DFT results

Crystal & Symmetry & System & Method & Remark & Magnetic moment [Bohr magnetons per atom] & observed \\
\hline
KRbMnF5 & No. 47 & - & B3PW91 & - & 0.5 & - \\
Fe3Co2Ni & P4mm & - & HISS & - & 2.2 & - \\
Co3Ni5 & Cmmm & - & PBEsol+SOC & - & 1.0 & - \\
hexagonal perovskite CsVCl3 & - & - & r²SCAN & not the ground state & 0.6 & - \\
GdSeO3Cl & No. 62 & - & r²SCAN & - & 1.2 & - \\
AgCuF3 & No. 62 & (100) surface, t_film = 8.3 Å & HSE06 & doubtful & 0.2 & - \\
Ca2CuFeO3Se & No. 129 & (100) surface, t_film = 7.6 Å & PBEsol & - & 0.5 & - \\
Pt4Ni5 & I4/mmm & - & HSEsol & doubtful: the cells may be in different spin or electronic states, so their differences needn't come from the stated change & 0.7 & - \\
NaCrSe2 & No. 160 & (11-20) surface, t_film = 7.4 Å & HSE03 & - & 0.8 & - \\
Co4Pd2Ni & No. 160 & (11-20) surface, t_film = 6.4 Å & r²SCAN & - & 1.3 & - \\
rhombohedral CrCl3 & R-3 & - & rev-vdW-DF2+SOC & - & 0.7 & saturation moment per atom 0.75 μB (rhombohedral low-temperature phase, in a saturating field, 2 K, magnetization) \\
Cu3Nb2O8 & No. 2 & - & HSE06 & not the ground state & 0.2 & - \\
perovskite ScCrO3 & - & (001) surface, t_film = 7.5 Å & HISS & not the ground state & 0.6 & - \\
MnBiSe2Br & - & (001)-oriented film, with a thickness of about 13 Å & EV93 & not the ground state & 1.0 & - \\
CoMn & No. 221 & - & rMS-RPBEl & - & 2.0 & - \\
Sc2MnGe2 & No. 127 & (100) surface, t_film = 9.8 Å & r²SCAN+rVV10 & not the ground state & 0.8 & - \\
Ru3Ir2Co & P-3m1 & (10-10) surface, 9.2 Å film & r²SCAN & - & 0.5 & - \\
MnGaSn & No. 139 & (001) surface, t_film = 18.3 Å & PBEsol+SOC & - & 0.8 & - \\
CdMn2Br6 & No. 162 & - & HSE06 & - & 1.1 & - \\
SmAu2Si2 & I4/mmm & (100) surface, 4.3 Å film & HSE12s & - & 1.3 & - \\
TaFeB4 & No. 191 & (11-20) surface, t_film = 6.2 Å & r²SCAN+rVV10 & - & 0.3 & - \\
RhCo2Al4 & No. 166 & (10-11) surface, t_film = 10.4 Å & r²SCAN & - & 0.2 & - \\
MnIr2Ni6 & No. 2 & - & HSE06 & not the ground state & 1.1 & - \\
MnPtS4 & P2/m & - & rev-vdW-DF2 & doubtful: it relaxed to a cell whose proportions differ from the given one's by over 8% & 0.5 & - \\